Al4CO4 (Cmc21) (+1% uniaxial strain along [010]) was studied in r2SCAN, where its mean atomic volume equals 12 A^3/atom. When unstrained Al4CO4 (Cmc21) is measured, the volume is 12.46 Å³/atom (diffraction). MgLa₂TiO₆ (C2/m, #12) was studied in PBEsol, where its mean atomic volume equals 12 A^3/atom. Experimentally, MgLa2TiO6 (P21/c) has a volume of 12.10 Å³/atom (diffraction). Within PBEsol, La₄SeO₃ (Pm3̄m, #221) is found to have a mean atomic volume of 20 A^3/atom. FeCoTe₂ (P3̄m1, #164) was studied in LDA, where its mean atomic volume equals 17 A^3/atom.